Computed values

Calculations on CaCu5-type lanthanum pentanickel (at 16 GPa) with WC (remark: doubtful: the smearing may have much effect on the result) yield a net spin moment of 0.00 μB per atom.
With MACE-MPA-0 (machine-learned potential), we obtain for NaAgTa2O6 [R3] a bulk modulus of 136 GPa.
Calculations on Sc3AlN4 [Cmmm] with DFT-PBE (remark: doubtful: the gap is so narrow that the bands may be inverted) yield a directionally averaged hole effective mass (harmonic mean) of 0.315 m_0.
Experimentally, Si3N4 (P63/m) at ambient pressure has a volume of 10.39 Å³/atom (200 K, diffraction). Calculations on beta-silicon nitride [P63/m, #176] (at 16 GPa) with DFT-PBE yield a mean atomic volume of 10.1 Å^3/atom.
Calculations on trigonal Sb2GaP2As [P3m1, #156] with WC yield a D(E) averaged from about 0.2 eV below to about 0.2 eV above EF of 0.228 states/eV per atom.
When unstrained Pt2Al3 (hexagonal, P-3m1) is measured, a = 4.209 Å. When unstrained Pt2Al3 (phase not stated) is measured, the density is 9.862 g/cm³ (phase stable below 1794 K, X-ray). With DFT-PBEsol, we obtain for trigonal Pt2Al3 [P-3m1, #164] (-0.8% biaxial strain in the (0001) plane) a lattice parameter a of 4.174 Å, a unit-cell edge length c of 5.208 Å, a D_calc of 9.957 g/cc, a mean nearest-neighbour distance of 2.513 Å, a shortest Pt nearest-neighbour distance of 2.502 Å and a longest Pt–neighbour distance in the first coordination sphere of 2.962 Å.
Calculations on tetragonal MnCoPt3Ni3 [P-4m2, #115] with DFT (LDA) yield a mean atomic volume of 12.1 Å^3/atom.
Calculations on gamma-TiCu [P4/nmm] (at 3 GPa) with DFT (LDA) yield a D(E) averaged from about 0.2 eV below to about 0.2 eV above EF of 0.564 states/eV per atom and a mean Fermi velocity ⟨vF⟩ of 3.980 10⁵ m/s.
With DFT-PBEsol, we obtain for monoclinic SnSSe [Cc, #9] (-0.8% uniaxial strain along [010]) (remark: doubtful) a directionally averaged hole effective mass (harmonic mean) of 0.422 m_0.
With DFT-PBEsol, we obtain for trigonal InGaAlSb3 [P3m1, #156] a minimum optical phonon frequency ω_min at the Γ point (imaginary modes negative) of 24.91 cm-1.
Calculations on trigonal Hf3TaNb2C6 [P-3m1, #164] with PET-MAD-S 1.6 (machine-learned potential) (remark: without LO-TO splitting) yield a maximum zone-center phonon frequency (no LO-TO splitting) of 692 cm-1.
With DFT-r2SCAN, we obtain for hexagonal Mn3Co3AsP2 [P-62m, #189] (+4.5% shear strain between [1-100] and [11-20]) a net spin moment of 1.06 μB per atom.